Calculated properties

| crystal | space group | system | method | remark | result | experiment |
|---|---|---|---|---|---|---|
| GeSi₂O₆ | C2 | - | PBE | doubtful | directionally averaged hole effective mass (harmonic mean) 3.442 m_0 | - |
| ZnGeBr6 | - | sheet | PET-OMAD-S+D3(BJ) (machine-learned potential) | - | in-plane ⟨Y_2D⟩ 24.11 N/m | - |
| Ti₂MnFe | P4/mmm | - | PBE | - | magnetization M 0.14 Bohr magnetons per atom | - |
| WSe₃ (tungsten triselenide) | P4/ncc | - | r2SCAN+D3(BJ) | - | directionally averaged hole effective mass (harmonic mean) 1.423 m_0 | - |
| Mn₃Sn | P6₃/mmc | FM | PBEsol | - | density of states N(E) averaged over approximately E_F ± 0.2 eV 1.057 states/eV per atom; spin polarisation near the Fermi level 23.44 %; largest on-site spin moment 1.627 μB | Mn3Sn (P63/mmc): ordered moment 3 μB (for Mn, by neutron diffraction) |
| TaBiV2O10 | Pm | - | PBE0 | - | calculated min. direct gap 2.574 eV | - |
| ScCu₂InO₄ | C2/m | - | LDA+U | doubtful | directionally averaged hole effective mass (harmonic mean) 2.916 m_0 | - |
| CaHgCl₄ | - | 2D form | rSCAN | - | CBM depth below vacuum 4.80 eV | - |
| alpha-Ga₄GeO₈ | - | - | PBE | - | calculated band gap E_g 1.99 eV | - |
| Cu₂O (cuprous oxide) | Cmcm | - | r2SCAN | - | calculated band gap E_g 0.72 eV | Cu2O (phase not stated): band gap 2.17 eV (4.2 K, direct, parity-forbidden transition, optical absorption) |
| In₂GeSiO₇ | Cm | - | GW (G₀W₀@PBE) | - | calculated min. direct gap 3.998 eV | - |
| Mg3ZnO4 | Imm2 | +2% uniaxial strain along [100], other dimensions held | MACE-MPA-0 (machine-learned potential) | - | strain energy E_s 2.449 meV per atom; longitudinal stress in uniaxial tension (+) or compression (−) 3.338 GPa | - |